Simulation summary

We ran PET-OMAD-S (machine-learned potential) on Al₂CNTi₄ [P3̄m1, trigonal] ([11̄00] axis strained uniaxially by -1%) and found that its cell volume per atom is 13 Å³ per atom.
When InGaAl4N6 [Cm] is calculated with revPBE (remark: doubtful), the hole eff. mass (directional harmonic avg.) is 0.902 mₑ.
When wurtzite AlAs [P63mc] is calculated with LDA (remark: without LO-TO splitting), the highest phonon wavenumber at q = 0 (without LO–TO splitting) is 363 cm-1. Experimentally, AlAs (zinc blende, F-43m) has a highest zone-centre phonon of 363 cm⁻¹ (Raman).
When Ru₃Si₃VZr₂ [Amm2, orthorhombic] is calculated with PBEsol, the maximum first-shell Zr–neighbour separation r_max is 3.003 Å.
When F₃Mg₃N [Pm3̄m, cubic] is calculated with PET-MAD-S 1.6 (machine-learned potential), the ΔH_f is -2.8 eV per atom.
We ran LDA on GaNi₃ [Fm3̄m, cubic] and found that its density of states within about 0.2 eV of the Fermi energy is 0.728 states/eV per atom and its mean Fermi speed is 3.252 10⁵ m/s.
We ran PBE on SiGe [P21/m] (-1% biaxial strain in the (001) plane) and found that its cell volume per atom is 22 Å³ per atom.
We ran PBE0 on Mg₃Pb₅S₇Se [R3m, rhombohedral] (+1.6% equibiaxial strain in (0001), other strain components zero) and found that its calculated VBM–CBM gap is 1.3 eV.
We ran r2SCAN on Fe₅Ni₃Pt₂ [P2/m, monoclinic] (pressurized to 12 GPa) and found that its net spin moment is 1.7 μ_B/atom.
When Au₄BaP₂ [R3̄m, rhombohedral] is calculated with RPBE+D3, the density of states within about 0.2 eV of the Fermi energy is 0.218 states/eV per atom.
We ran PBE on AlLaO₃ [I4/mcm, tetragonal] and found that its unit-cell edge length a is 5.396 Å, its length of lattice vector c is 7.684 Å, its theoretical density is 6.349 g/cm3, its mean distance to the closest neighbouring atom is 2.045 Å, its shortest O–X distance (X in the first shell) is 1.921 Å and its maximum first-shell O–neighbour separation r_max is 1.924 Å. When AlLaO3 (pseudocubic perovskite, R-3c) is measured, the density is 6.51 g/cm³ (single crystal, 298 K).
We ran PBEsol on AsBaBiNi₂ [I4mm, tetragonal] and found that its ΔH_f is -0.5 eV per atom.
When CdHg₂Se₄Sn [Pmmm, orthorhombic] (under biaxial strain of -1.5% in the (001) plane) is calculated with PBEsol, the cell volume per atom is 23 Å³ per atom.
When O₃Sc₂ [Ia3̄, cubic] (with the lattice vectors of In₂O₃) is calculated with r2SCAN, the hole eff. mass (directional harmonic avg.) is 1.523 mₑ.
We ran PET-MAD-S 1.6+D3(BJ) (machine-learned potential) on Al3V3N8 [R-3m] and found that its minimum optical phonon frequency ω_min at the Γ point (imaginary modes negative) is -173.2 cm-1.
We ran PET-OMat-S (machine-learned potential) on CaCo₂O₄ [Pnma, orthorhombic] ([100] axis strained uniaxially by +0.5%) and found that its cell volume per atom is 10 Å³ per atom.